ordered Mg₀.₄Hg₀.₆Te (I4̄m2, No. 119); PET-MAD-S 1.6 (machine-learned potential); polycrystalline shear modulus in the Voigt-Reuss-Hill approximation 10.41 GPa; Hill Young's modulus E_H 28.60 GPa; C11 55.90 GPa; C12 22.71 GPa; C13 34.67 GPa; C33 45.02 GPa
ZrPt₆Ag (P4/mmm, No. 123), +2.4% (001) biaxial strain; WC; average DOS within approximately ±0.2 eV of the Fermi level 0.943 states/eV per atom
CsCl-type NiTi; mBEEF; average DOS within approximately ±0.2 eV of the Fermi level 1.215 states/eV per atom; average band velocity magnitude at E_F 3.609 10⁵ m/s
H₄MnO₂Cl₂ (C2/m, No. 12); r²SCAN (remark: not the ground state; doubtful); CBM effective mass 2.04 m_0
VTi₂Si₃C₆ (P3m1, No. 156), uniaxially strained by +2% along [112̄0]; r²SCAN; optical reflectance for 589 nm light 36.00 %; n at 589 nm 3.850; absorption index k at 589 nm 0.735; n at 193 nm 1.752; absorption index k at 193 nm 1.829
2H delafossite copper gallium oxide, +2% strain along [0001], no Poisson relaxation; r²SCAN0; theoretical min. direct gap 4.670 eV; vs measured: unstrained CuGaO2 (Pna21): band gap 1.47 eV (powder, diffuse reflectance absorption edge)
Cd₄Sn₃S₇ (Imm2, No. 44); PET-OMAD-S (machine-learned potential); ΔH_f -0.50 eV/atom
V₈CrMo₃ (C2/m, No. 12); HSE06; average DOS within approximately ±0.4 eV of the Fermi level 0.863 states/eV per atom
InAl₅As₄P₂ (P3m1, No. 156), at a pressure of 6 GPa; GLLB-SC; theoretical electronic band gap 2.51 eV
NbZr₂C₂ (Immm, No. 71); GAM; ΔH_f -0.18 eV/atom
VRh₂ (I4/mmm, No. 139), lattice fixed to that of CrRh₂; PBEsol; bulk modulus B 317 GPa
AgZn2AlSe4 (Pm); HSE06; theoretical min. direct gap 1.163 eV
cerium fluorosulfide (CeSF) (P4/nmm, No. 129), biaxially strained by +1.5% in the (001) plane, cell otherwise fixed; r²SCAN (remark: doubtful: the average over energy may be far from the value at the Fermi level itself, and can even change the other way); average DOS within approximately ±0.2 eV of the Fermi level 1.626 states/eV per atom
TeAsI (C2, No. 5); MACE-MPA-0+D3(BJ) (machine-learned potential); bulk modulus B 26 GPa
Sc₂TiO (P6₃/mmc, No. 194), +2% (0001) biaxial strain; HSE06; theoretical electronic band gap 0.00 eV
manganese metagermanate (MnGeO₃) (Cmcm, No. 63); r²SCAN (remark: not the ground state); largest atomic spin magnetic moment 4.439 μB; vs measured: MnGeO3 (orthopyroxene (enstatite type), Pbca): ordered moment 4.04 μB (for Mn, 4.2 K, second Mn sublattice, neutron diffraction)